First-principles data

δ′-niobium(III) nitride in P63/mmc, no. 194 | DFT (PBEsol) | Debye temperature from elastic constants: 749.8 K [expt.: NbN (phase not stated): Debye temperature 309 K]
Ta2CN in P-6m2, +1.2% uniaxial strain along [0001] | DFT (PBE) (remark: without LO-TO splitting) | highest optical phonon frequency at Γ: 647 1/cm
HfZr3N4 in P-3m1, P-3m1 order with 12% unlike pairs | DFT (PBE) | formation enthalpy: -1.72 eV atom⁻¹
GeSe in Ibam | rev-vdW-DF2 | V/N: 24.4 Å3/atom [expt.: GeSe (Pnma): volume 22.57 Å³/atom (diffraction)]
As1 Ga3 Sb2 in P3m1, no. 156, biaxially strained by +0.75% in the (0001) plane | DFT (PBEsol) | length of lattice vector a: 4.260 angstrom | lattice parameter c: 10.31 angstrom | D_calc: 5.406 g/cm^3 | avg. NN distance r_NN: 2.562 angstrom | shortest As–neighbor distance in the first coordination shell: 2.468 angstrom | longest As–X distance (X = first-shell neighbor): 2.564 angstrom
ordered Zr0.5Ti0.5Se2 in P2/m, no. 10, biaxially strained by +2.4% in the (100) plane | DFT (PBEsol) | calculated band-gap energy: 0.00 eV
WMoTe4, sheet, +2% biaxial strain in its plane | SevenNet-l3i5 (machine-learned potential) | minimum optical phonon frequency ω_min at the Γ point (imaginary modes negative): 51.83 1/cm
ordered Zn0.5Cd0.25Hg0.25Te in P-42m, no. 111 | DFT (PBE) | V/N: 32.9 Å3/atom
ordered MgS0.8Te0.2 in I-4m2, no. 119 | DFT (PBE) | formation enthalpy: -1.28 eV atom⁻¹
Bi2 Cr1 Mn1 in P-3m1, no. 164, at the lattice parameters of CrMnSb2 | r²SCAN+rVV10 | net magnetization: 1.71 μ_B/atom
magnesium monoxide (MgO) in Fm-3m, no. 225, uniaxial [111] strain of +1% | GW (G0W0@LDA) | calculated E_g (direct): 7.390 eV [expt.: unstrained MgO (Fm-3m): band gap 7.77 eV]
VS2, sheet, +0.75% uniaxial strain along a shortest lattice vector | DFT-LDA | net magnetization: 0.05 μ_B/atom